Compound & Space group & System & Theory & Remark & Result & measured \\
\hline
TiW$_{2}$ & I4/mmm & - & r²SCAN & - & mean atomic volume 15.9 Å3/atom & - \\
TiSiC$_{2}$ & R3m & - & GGA-PBE & - & lowest optical-branch frequency at the BZ center (negative for an imaginary mode) 169.7 cm^-1; mean high-frequency relative permittivity 13.10; direction-averaged n(0) 3.619 & - \\
AlBNAs & R3m & (0001) biaxial strain, ε = -2% & GGA-PBEsol & - & Debye characteristic temperature from elastic data 679.6 K & - \\
GaBP2 & P3m1 & - & r2SCAN+rVV10 & - & electron effective mass m* 0.30 mₑ & - \\
delafossite AgInO2 & R-3m & +2.4% biaxial strain in the (0001) plane & GGA-PBEsol & doubtful: the gap is so narrow that the bands may be inverted & electron effective mass m* 0.30 mₑ & - \\
hcp Re & P63/mmc & - & PBE+rVV10L & - & electronic density of states near the Fermi level (within about 0.2 eV) 0.800 states/eV per atom & - \\
Ca$_{2}$AsI & R$\bar{3}$m & - & DFT-LDA & - & mean atomic volume 28.9 Å3/atom & volume 31.10 Å³/atom (diffraction) \\
MgPb$_{2}$S$_{2}$Se & I4/mmm & - & HSEsol & - & calculated E$_{g}$ (direct) 1.780 eV & - \\